Simulation summary

As₂BaSn₂ in No. 166
functional: r²SCAN+rVV10
density: 5.96 g/cm³
energy above competing phases: -22 meV/atom
cohesive energy: 3.72 eV/atom
states at Fermi level: 0.009 per eV per atom

As₂CdSr₂ in No. 36
functional: DFT-PBE
magnetic moment: 0.00 μB per atom

Br₃CrCs in No. 15
functional: DFT-PBE
formation energy: -1.15 eV per atom

AsNaV in No. 129
functional: r²SCAN+rVV10
density: 4.34 g/cm³
energy above competing phases: 24 meV/atom
cohesive energy: 3.61 eV/atom
states at Fermi level: 0.02 per eV per atom

CdMn₃O₄ in No. 186
functional: r²SCAN+U
volume: 14.1 Å³ per atom

KFeTe2 in C2/m
functional: DFT-r2SCAN
density: 4.13 g/cm³
cohesive energy: 3.13 eV/atom

AsBrRe in No. 216
functional: DFT-r2SCAN
formation energy: -0.17 eV per atom

B₄₀Be₉ in No. 1
functional: DFT-r2SCAN
formation energy: -0.06 eV per atom

As₃Li₇Pt₂ in No. 156
functional: DFT-r2SCAN
magnetic moment: 0.00 μB per atom

Au3SBr in R3m
functional: DFT-HSE06
calculated band gap: 2.87 eV

Sr2Co2O5 in Pmmm
functional: r²SCAN+U
volume: 12.7 Å³ per atom
measured: Sr2Co2O5 (Ima2): volume = 13.36 Å³/atom (diffraction)

K2Li3InS4 in P42/mcm
functional: DFT-PBE
density: 2.47 g/cm³
cohesive energy: 3.29 eV/atom

MgAl2O4 spinel in Fd-3m
functional: r²SCANh
formation energy: -3.28 eV per atom
measured: formation enthalpy = -2299.9 kJ/mol (spinel)

Ag₂O₃ in No. 43
functional: r²SCAN+rVV10
shear modulus: 39.9 GPa
Young's modulus: 106 GPa

Cl₄Cs₄MnSe in No. 115
functional: r²SCAN+rVV10
formation energy: -1.98 eV per atom

AuNaSb in No. 194
functional: DFT-r2SCAN
density: 7.35 g/cm³